- D022 Pt3V (I4/mmm): r2SCAN+D3 lattice constant a 3.843 Å, lattice constant c 7.867 Å; vs experiment: a = 3.846, c = 7.796 Å
- cubic rubidium borohydride (F-43m): HSE06+D3 lattice constant a 6.810 Å
- CsCl-type AgLa (Pm-3m): DFT-r2SCAN volume 27.8 Å³ per atom; vs experiment: volume = 26.58 Å³/atom (diffraction)
- spherocobaltite (cobalt carbonate): B3LYP formation energy -1.53 eV per atom; vs experiment: formation enthalpy = -713 kJ/mol (298 K)
- Pt3Co (Pm-3m): r2SCAN+D3 lattice constant a 3.852 Å; vs experiment: a = 3.831 Å (ordered Cu3Au type)
- wurtzite-derived zinc silicon nitride: LAK volume 10.5 Å³ per atom
- orthorhombic iron diselenide: PBE+U volume 21.6 Å³ per atom; vs experiment: volume = 16.58 Å³/atom (diffraction)
- SnSr2Se5 (P21212): r2SCAN+D3 lattice constant a 12.103 Å, lattice constant b 16.561 Å, lattice constant c 8.604 Å; vs experiment: a = 12.028, b = 16.541, c = 8.611 Å (293 K, diffraction, on the paper's own axes)